Computed values

With evGW0@r2SCAN, we obtain for ScIn3GaN5 (R3m, rhombohedral) a calculated minimum vertical band gap of 1.075 eV.
With HSE, we obtain for LuInB2O6 (R-3, rhombohedral) (on the lattice of LuGaB2O6) a calculated minimum vertical band gap of 7.081 eV.
Calculations on Ca2Ga2Se5 (P-3m1, trigonal) with r2SCAN+rVV10 yield a calculated minimum vertical band gap of 0.357 eV.
With GW (G0W0@PBEsol), we obtain for K2TiCl2I4 (C2/m, monoclinic) a calculated minimum vertical band gap of 2.567 eV.
With PBE0, we obtain for Ba2HgTe2F2 (P-4m2) a calculated minimum vertical band gap of 2.555 eV, a Hill-averaged shear modulus G_H of 19.79 GPa, a Young's modulus E in the Hill approximation of 51.09 GPa, a C11 of 79.18 GPa, a C12 of 21.83 GPa and a C13 of 31.55 GPa.
With HISS+SOC, we obtain for NaLiSn2Br6 (R3) (on the lattice of NaLiSn2Cl6) a calculated minimum vertical band gap of 3.274 eV.
Calculations on Ca2C (Fm-3m) with revM06 yield a calculated minimum vertical band gap of 2.151 eV.
With GW (G0W0@HSE06), we obtain for SrBi2TiO6 (R3, rhombohedral) (at 4 GPa) a calculated minimum vertical band gap of 4.179 eV.
With DD-RSH-CAM, we obtain for Sr6Bi3IBr2 (C2/m, monoclinic) (+1.5% biaxial strain in the (001) plane) a calculated minimum vertical band gap of 1.664 eV.
Calculations on BaCaPI (R3m, rhombohedral) with WC yield a calculated minimum vertical band gap of 1.525 eV.
Calculations on CuPt-ordered InAlP2 (R3m, rhombohedral) (-2% biaxial strain in the (0001) plane) with HSE yield a calculated minimum vertical band gap of 2.466 eV, an elastic strain energy of 10.37 meV per atom and a mean in-plane stress σ_∥ (positive = tensile) of -3.605 GPa. As measured, In0.5Al0.5P (zincblende random alloy, F-43m) has a smallest direct gap of 2.6 eV (film, low-temperature optical absorption).
Calculations on InGa2BN4 (R3m, rhombohedral) with HSE yield a calculated minimum vertical band gap of 2.100 eV.